When SrCo2H6 (Fd-3m) is calculated with r2SCAN, the maximum on-site magnetic moment is 0.89 Bohr magnetons, the magnetic polarization J is 0.32 T, the abs(P(E_F)) is 100 % and the ferromagnetic stabilization energy relative to the lowest competing magnetic order is 45 meV per magnetic atom.
We ran r2SCAN on Zr2TcCo (Fm-3m) and found that its maximum on-site magnetic moment is 1.37 Bohr magnetons, its magnetic polarization J is 0.00 T, its abs(P(E_F)) is 0.0 % and its ferromagnetic stabilization energy relative to the lowest competing magnetic order is -62 meV per magnetic atom.
We ran PBE on Sr2NiFe2N3 (C2/c) and found that its maximum on-site magnetic moment is 1.47 Bohr magnetons, its magnetic polarization J is 0.00 T, its abs(P(E_F)) is 0.0 % and its ferromagnetic stabilization energy relative to the lowest competing magnetic order is -138 meV per magnetic atom.
We ran r2SCAN+U on LiNi3F12 (P1) (remark: the magnetic order is undecided) and found that its maximum on-site magnetic moment is 0.99 Bohr magnetons, its magnetic polarization J is 0.07 T and its ferromagnetic stabilization energy relative to the lowest competing magnetic order is 0.0 meV per magnetic atom.
When BiMnO3 (monoclinic perovskite, C2) is measured, the ordered moment is 3.2 μB (for Mn, 20 K, neutron powder diffraction). When BiMnO3 (monoclinic perovskite, C2/c) is measured, the saturation moment per atom is 0.72 μB. We ran r2SCAN+U on BiMnO3 (Pnma) and found that its maximum on-site magnetic moment is 3.39 Bohr magnetons, its magnetic polarization J is 0.77 T and its ferromagnetic stabilization energy relative to the lowest competing magnetic order is 11 meV per magnetic atom.
When KCuCr2Se4 (C2) is calculated with r2SCAN (remark: the magnetic order is undecided), the maximum on-site magnetic moment is 3.00 Bohr magnetons, the magnetic polarization J is 0.42 T and the ferromagnetic stabilization energy relative to the lowest competing magnetic order is 0.0 meV per magnetic atom.
When AgMn2FeSe4 (I-42m) is calculated with r2SCAN, the maximum on-site magnetic moment is 4.12 Bohr magnetons, the magnetic polarization J is 0.00 T and the ferromagnetic stabilization energy relative to the lowest competing magnetic order is -451 meV per magnetic atom.
We ran r2SCAN+U on CrCl (P4/nmm) and found that its maximum on-site magnetic moment is 3.99 Bohr magnetons, its magnetic polarization J is 0.00 T and its ferromagnetic stabilization energy relative to the lowest competing magnetic order is -174 meV per magnetic atom.
When CsNi8Bi8 (P4/m) is calculated with r2SCAN+rVV10 (remark: the magnetic order is undecided), the maximum on-site magnetic moment is 0.43 Bohr magnetons, the magnetic polarization J is 0.00 T, the abs(P(E_F)) is 0.0 % and the ferromagnetic stabilization energy relative to the lowest competing magnetic order is -2 meV per magnetic atom.
When Ti3O5 (Cmc21) is calculated with r2SCAN+U, the maximum on-site magnetic moment is 0.66 Bohr magnetons, the magnetic polarization J is 0.00 T and the ferromagnetic stabilization energy relative to the lowest competing magnetic order is -6 meV per magnetic atom.
We ran r2SCAN on Cr2V3Se6 (P-31m) and found that its maximum on-site magnetic moment is 2.86 Bohr magnetons, its magnetic polarization J is 0.00 T and its ferromagnetic stabilization energy relative to the lowest competing magnetic order is -77 meV per magnetic atom.
Experiment gives Co2VSn (Fm-3m) a saturation moment per atom of 0.302 μB (L2_1 Heusler). We ran PBE on Co2VSn (Fm-3m) and found that its maximum on-site magnetic moment is 1.07 Bohr magnetons, its magnetic polarization J is 0.64 T, its abs(P(E_F)) is 100 % and its ferromagnetic stabilization energy relative to the lowest competing magnetic order is 52 meV per magnetic atom.
We ran PBE on La3Al2I2 (C2/m) and found that its maximum on-site magnetic moment is 0.13 Bohr magnetons, its magnetic polarization J is 0.02 T, its abs(P(E_F)) is 8 % and its ferromagnetic stabilization energy relative to the lowest competing magnetic order is 3 meV per magnetic atom.
We ran r2SCAN on Ti6In2N (P-3m1) and found that its maximum on-site magnetic moment is 0.41 Bohr magnetons, its magnetic polarization J is 0.00 T, its abs(P(E_F)) is 0.0 % and its ferromagnetic stabilization energy relative to the lowest competing magnetic order is -10.2 meV per magnetic atom.
We ran PBE on CrAsO4 (I41md) and found that its maximum on-site magnetic moment is 2.17 Bohr magnetons, its magnetic polarization J is 0.00 T, its abs(P(E_F)) is 0.0 % and its ferromagnetic stabilization energy relative to the lowest competing magnetic order is -33 meV per magnetic atom.
Measurements on FeF3 (R-3c) find an ordered moment of 4.45 μB (rhombohedral, for Fe, neutron diffraction) and a saturation magnetisation of 0.004 T (300 K, weak net moment of antiferromagnet). When rhombohedral FeF3 (R-3c) is calculated with r2SCAN+rVV10, the maximum on-site magnetic moment is 3.98 Bohr magnetons, the magnetic polarization J is 0.00 T and the ferromagnetic stabilization energy relative to the lowest competing magnetic order is -180 meV per magnetic atom.
We ran r2SCAN+U on CdNi2F7 (P21/c) and found that its maximum on-site magnetic moment is 1.68 Bohr magnetons and its magnetic polarization J is 0.28 T.
We ran r2SCAN+U on Li2Ni3AsO8 (R-3) (remark: the magnetic order is undecided) and found that its maximum on-site magnetic moment is 0.96 Bohr magnetons, its magnetic polarization J is 0.26 T and its ferromagnetic stabilization energy relative to the lowest competing magnetic order is 0.0 meV per magnetic atom.
We ran r2SCAN on GdPt2BeSi (I4mm) and found that its maximum on-site magnetic moment is 7.16 Bohr magnetons, its magnetic polarization J is 0.00 T, its abs(P(E_F)) is 0.0 % and its ferromagnetic stabilization energy relative to the lowest competing magnetic order is -41 meV per magnetic atom.
We ran r2SCAN+U on Mn2OBr2 (I4/mmm) and found that its maximum on-site magnetic moment is 4.08 Bohr magnetons, its magnetic polarization J is 0.00 T and its ferromagnetic stabilization energy relative to the lowest competing magnetic order is -102.7 meV per magnetic atom.
We ran r2SCAN+U on Li3FeAl2O6 (C2/m) (remark: the magnetic order is undecided) and found that its maximum on-site magnetic moment is 3.99 Bohr magnetons, its magnetic polarization J is 0.00 T and its ferromagnetic stabilization energy relative to the lowest competing magnetic order is 0.0 meV per magnetic atom.
When CaN (C2/m) is calculated with r2SCAN, the maximum on-site magnetic moment is 0.25 Bohr magnetons, the magnetic polarization J is 0.00 T and the ferromagnetic stabilization energy relative to the lowest competing magnetic order is -76 meV per magnetic atom.
We ran r2SCAN on CoGaS2Cl (C222) and found that its maximum on-site magnetic moment is 2.39 Bohr magnetons, its magnetic polarization J is 0.00 T and its ferromagnetic stabilization energy relative to the lowest competing magnetic order is -35 meV per magnetic atom.
When LiScVO4 (Imma) is calculated with r2SCAN+U, the maximum on-site magnetic moment is 0.78 Bohr magnetons, the magnetic polarization J is 0.00 T and the ferromagnetic stabilization energy relative to the lowest competing magnetic order is -8 meV per magnetic atom.
Measurements on Mn2CoSn (F-43m) find a saturation moment per atom of 0.745 μB (polycrystal, 5 K, SQUID). When Mn2CoSn (Pmm2) is calculated with PBE, the maximum on-site magnetic moment is 3.06 Bohr magnetons, the magnetic polarization J is 0.00 T, the abs(P(E_F)) is 0.0 % and the ferromagnetic stabilization energy relative to the lowest competing magnetic order is -12 meV per magnetic atom.
We ran r2SCAN+rVV10 on Cs2Eu2OTe2 (I4/mmm) (remark: the magnetic order is undecided) and found that its maximum on-site magnetic moment is 6.71 Bohr magnetons, its magnetic polarization J is 0.68 T, its abs(P(E_F)) is 99 % and its ferromagnetic stabilization energy relative to the lowest competing magnetic order is 0.0 meV per magnetic atom.
When LiSrFeF6 (P-31c) is calculated with r2SCAN+U (remark: the magnetic order is undecided), the maximum on-site magnetic moment is 4.10 Bohr magnetons, the magnetic polarization J is 0.00 T and the ferromagnetic stabilization energy relative to the lowest competing magnetic order is 0.0 meV per magnetic atom.
When RbW3O8 (P-3m1) is calculated with r2SCAN, the maximum on-site magnetic moment is 1.06 Bohr magnetons, the magnetic polarization J is 0.00 T and the ferromagnetic stabilization energy relative to the lowest competing magnetic order is -105 meV per magnetic atom.
When BiCrSe3 (Pnma) is calculated with r2SCAN+rVV10 (remark: the magnetic order is undecided), the maximum on-site magnetic moment is 2.92 Bohr magnetons, the magnetic polarization J is 0.29 T and the ferromagnetic stabilization energy relative to the lowest competing magnetic order is 1 meV per magnetic atom.
We ran r2SCAN+rVV10 on KCoSe2 (I-42d) and found that its maximum on-site magnetic moment is 1.76 Bohr magnetons, its magnetic polarization J is 0.00 T, its abs(P(E_F)) is 0.0 % and its ferromagnetic stabilization energy relative to the lowest competing magnetic order is -109 meV per magnetic atom.
When Na3FeO4 (C2/m) is calculated with r2SCAN+U (remark: the magnetic order is undecided), the maximum on-site magnetic moment is 2.84 Bohr magnetons, the magnetic polarization J is 0.45 T, the abs(P(E_F)) is 40 % and the ferromagnetic stabilization energy relative to the lowest competing magnetic order is -0.3 meV per magnetic atom.
When LiCo3S8 (R-3) is calculated with r2SCAN, the maximum on-site magnetic moment is 0.78 Bohr magnetons, the magnetic polarization J is 0.13 T, the abs(P(E_F)) is 100 % and the ferromagnetic stabilization energy relative to the lowest competing magnetic order is 29 meV per magnetic atom.